Compound & Symmetry & System & Method & Remark & Result & measured \\
\hline
MgTi3N & Pm-3m & - & r2SCAN meta-GGA & - & V/N 14.6 Å3/atom & - \\
rhombohedral LaLiTe₂ & R3̄m & - & DFT (PBEsol) & without LO-TO splitting & maximum zone-center phonon frequency (no LO-TO splitting) 201 cm-1 & - \\
monoclinic C₂CdN₂Se₂ & P2₁/c & - & r2SCAN meta-GGA & - & reciprocal of the direction-averaged inverse hole effective mass 1.289 m_0 & - \\
BaMoS4 & I41/a & - & optPBE-vdW & - & reciprocal of the direction-averaged inverse hole effective mass 1.323 m_0 & - \\
monoclinic potassium tetratitanate & C2/m & at 8 GPa & DFT (PBEsol) & doubtful & m_e* 2.40 m_0 & - \\
CaAs & P-62m & +1% uniaxial strain along [0001] & DFT (PBEsol) & - & V/N 25.7 Å3/atom & unstrained CaAs (P-62m): volume 26.39 Å³/atom (diffraction) \\
orthorhombic Pb₂SnSTe₂ & Imm2 & - & HSE06 hybrid DFT & - & V/N 31.2 Å3/atom & - \\
tetragonal Hf₃Sr₄O₁₀ & I4/mmm & - & PBE0 & - & calculated smallest direct gap 6.285 eV & - \\
orthorhombic Ga₂ZnBa & Cmcm & - & MACE-MPA-0 (machine-learned potential) & - & lowest q = 0 optical phonon frequency ν_opt (minus sign if imaginary) 54.14 cm-1 & - \\
rhombohedral Co₃RuW₂ & R3̄m & - & WC & doubtful: it includes the strain energy of another functional's geometry & ΔH_f 0.07 eV/atom & - \\
tetragonal Rh₃MnHf₄ & P4/mmm & +2.4% uniaxial strain along [110] & DFT (PBEsol) & - & V/N 16.5 Å3/atom & - \\
CdSc4P4Se & R3m & - & r2SCAN meta-GGA & - & calculated smallest direct gap 1.702 eV & - \\
tetragonal ZnSn₄Se₅ & I4 & - & DFT (PBEsol) & - & V/N 25.2 Å3/atom & - \\
monoclinic Ag₄C₄N₄Te₃S & Pm & +3% biaxial strain in the (001) plane & evGW0@r2SCAN & - & calculated smallest direct gap 3.063 eV; median photon energy of the optical transitions 6.884 eV & - \\
tetragonal NiPtCoRu₃ & P4mm & on the lattice of Fe3CoPtNi & r2SCAN meta-GGA & - & mean density of states in a window of roughly ±0.2 eV centred on E_F 1.039 states/eV per atom; spin polarisation in the vicinity of the Fermi level -8.60 %; maximum site-projected spin moment 1.436 μ_B & - \\
orthorhombic SbNO & I2₁2₁2₁ & -3% uniaxial strain along [001] & DFT (PBEsol) & - & m_e* 0.43 m_0 & - \\